{"compound": "type-II clathrate Na3Si17", "measured": "a = 14.712 Å (clathrate-II, 300 K, synchrotron powder XRD)", "method": "B3LYP", "lattice parameter along the a axis [Å]": 14.890}
{"compound": "C1 Re2", "space_group": "P63/mmc", "measured": "a = 2.842, c = 9.858 Å (powder XRD)", "method": "r2SCAN+rVV10", "lattice parameter along the a axis [Å]": 2.840, "cell parameter along the c axis [Å]": 9.834}
{"compound": "Bi1 Eu1 O9 W2", "space_group": "Pnma", "measured": "a = 32.295, b = 5.652, c = 3.985 Å (293 K, diffraction, on the paper's own axes)", "method": "r²SCAN", "lattice parameter along the a axis [Å]": 32.428, "b [Å]": 5.671, "cell parameter along the c axis [Å]": 3.987}
{"compound": "Pb1 Te3 Tl4", "space_group": "I4/mcm", "measured": "a = 8.856 Å (tetragonal)", "method": "revTPSS", "lattice parameter along the a axis [Å]": 8.851, "cell parameter along the c axis [Å]": 13.050}
{"compound": "molybdenum(III) sulfide", "space_group": "P21/m", "method": "HSE06", "lattice parameter along the a axis [Å]": 6.104, "b [Å]": 3.165, "cell parameter along the c axis [Å]": 8.641, "lattice angle β [degrees]": 102.60}
{"compound": "barium gadolinium niobate", "space_group": "I4/m", "measured": "a = 5.994, c = 8.511 Å (tetragonal)", "method": "PBE", "lattice parameter along the a axis [Å]": 6.023, "cell parameter along the c axis [Å]": 8.610}
{"compound": "TiBr2", "space_group": "P-3m1", "measured": "a = 3.629, c = 6.492 Å (CdI2 type)", "method": "PBEsol", "remark": "it relaxed far from the starting structure", "lattice parameter along the a axis [Å]": 3.441, "cell parameter along the c axis [Å]": 6.914}
{"compound": "zirconium(IV) silicate", "space_group": "I41/amd", "measured": "a = 6.61, c = 6.01 Å (zircon)", "method": "r²SCAN", "lattice parameter along the a axis [Å]": 6.624, "cell parameter along the c axis [Å]": 5.988}
{"compound": "kesterite CZGeS", "measured": "a = 5.342, c = 10.51 Å (X-ray diffraction)", "method": "r²SCAN", "lattice parameter along the a axis [Å]": 5.312, "cell parameter along the c axis [Å]": 10.541}
{"compound": "matlockite-type strontium chloride fluoride", "measured": "a = 4.11 Å (E0_1 type)", "method": "r2SCANh", "lattice parameter along the a axis [Å]": 4.119, "cell parameter along the c axis [Å]": 6.971}
{"compound": "kotoite-type trimagnesium diborate", "measured": "a = 4.497, b = 5.398, c = 8.416 Å (diffraction, on the paper's own axes)", "method": "HSE06", "lattice parameter along the a axis [Å]": 4.495, "b [Å]": 5.393, "cell parameter along the c axis [Å]": 8.418}
{"compound": "yttrium dialuminide", "space_group": "Fd-3m", "measured": "a = 7.86 Å (MgCu2 type (C15))", "method": "PBE0", "lattice parameter along the a axis [Å]": 7.855}
{"compound": "Nb2AlC MAX phase", "space_group": "P63/mmc", "measured": "a = 3.107, c = 13.888 Å (X-ray diffraction)", "method": "PBE0", "lattice parameter along the a axis [Å]": 3.113, "cell parameter along the c axis [Å]": 13.799}
{"compound": "Hf2SnC MAX phase", "space_group": "P63/mmc", "measured": "a = 3.3, c = 14.4 Å", "method": "PBEsol", "lattice parameter along the a axis [Å]": 3.297, "cell parameter along the c axis [Å]": 14.403}
{"compound": "rock-salt AgCl", "space_group": "Fm-3m", "measured": "a = 5.55 Å (298 K)", "method": "r²SCAN", "lattice parameter along the a axis [Å]": 5.548}
{"compound": "perovskite YTiO3", "measured": "a = 5.69, b = 7.583, c = 5.318 Å (127 K, diffraction, on the paper's own axes)", "method": "PBE+D3", "lattice parameter along the a axis [Å]": 5.678, "b [Å]": 7.612, "cell parameter along the c axis [Å]": 5.289}
{"compound": "columbite-type nickel(II) niobate", "measured": "a = 14.032, b = 5.687, c = 5.033 Å (diffraction, on the paper's own axes)", "method": "MS2", "lattice parameter along the a axis [Å]": 14.034, "b [Å]": 5.679, "cell parameter along the c axis [Å]": 5.005}
{"compound": "TmPt2", "space_group": "Fd-3m", "measured": "a = 7.556 Å (MgCu2 type (C15))", "method": "r2SCANh", "lattice parameter along the a axis [Å]": 7.564}
{"compound": "YbAl2", "space_group": "Fd-3m", "measured": "a = 7.884 Å (powder XRD)", "method": "r²SCAN", "lattice parameter along the a axis [Å]": 7.826}
{"compound": "CdI2-type GeI2", "space_group": "P-3m1", "measured": "a = 4.249 Å (CdI2 type)", "method": "r²SCAN", "lattice parameter along the a axis [Å]": 4.270, "cell parameter along the c axis [Å]": 7.162}
{"compound": "1T-HfTe2", "space_group": "P-3m1", "measured": "a = 3.949, c = 6.651 Å (octahedral coordination)", "method": "rVV10", "lattice parameter along the a axis [Å]": 4.021, "cell parameter along the c axis [Å]": 6.763}
{"compound": "Tl6SI4", "space_group": "P4/mnc", "measured": "a = 9.176, c = 9.588 Å (293 K, diffraction)", "method": "revTPSS", "lattice parameter along the a axis [Å]": 9.232, "cell parameter along the c axis [Å]": 9.741}
{"compound": "Heusler Co2TiAl", "space_group": "Fm-3m", "measured": "a = 5.846 Å (L21 Heusler, polycrystal, X-ray Debye-Scherrer)", "method": "HSE06", "lattice parameter along the a axis [Å]": 5.879}
{"compound": "barite (barium sulphate)", "measured": "a = 8.872, b = 5.452, c = 7.149 Å (powder XRD at ambient conditions, on the paper's own axes)", "method": "LAK", "lattice parameter along the a axis [Å]": 8.949, "b [Å]": 5.467, "cell parameter along the c axis [Å]": 7.194}